According to PBE, h-tungsten trioxide in P6/mmm (external pressure of 5 GPa) has a lattice constant a of 7.385 Å, a lattice constant c of 3.806 Å, a density of 6.424 g/cm³, a mean distance to the nearest neighbour of 1.905 Å, a shortest distance from W to its first shell of neighbours of 1.903 Å and a longest distance from W to its first shell of neighbours of 1.906 Å. Measurements on WO3 (P21/c) at ambient pressure find a density of 7.16 g/cm³ (crystalline, approximate). Measurements on WO3 (P6/mmm) at ambient pressure find a = 7.298, c = 3.899 Å (diffraction).
At the HSE06 level, zinc-blende aluminum antimonide shows a theoretical smallest direct gap of 2.247 eV. Experiment gives AlSb (F-43m) a smallest direct gap of 2.3 eV.
At the MACE-MPA-0 (machine-learned potential) level, tetragonal AgAuSn in I4mm shows a lowest optical phonon at the zone centre (negative if imaginary) of 65.00 cm⁻¹.
According to PBEsol, rhombohedral Re4As6S3 in R3m (under uniaxial strain of -2% in the [11-20] direction) (remark: doubtful) has a density of states within about 0.4 eV of the Fermi level of 0.092 states/eV per atom.
According to PBE, rhombohedral CuBiTe2 in R3m (remark: doubtful: it includes the strain energy of another functional's geometry) has an energy of formation of 0.0 eV per atom. Experiment gives CuBiTe2 (phase not stated) a formation enthalpy of -61.3 kJ/mol (298 K, EMF).
According to PBEsol, V2B3 in Cmcm has a density of states within about 0.2 eV of the Fermi level of 0.404 states/eV per atom.
According to rigid-ion Morse (force field), tetragonal BaCaZr2O6 in I-42m has a volume of 14 Å³ per atom.
At the LAK level, ThCr2Si2-type Ni2KSe2 in I4/mmm shows a density of states within about 0.2 eV of the Fermi level of 1.170 states/eV per atom.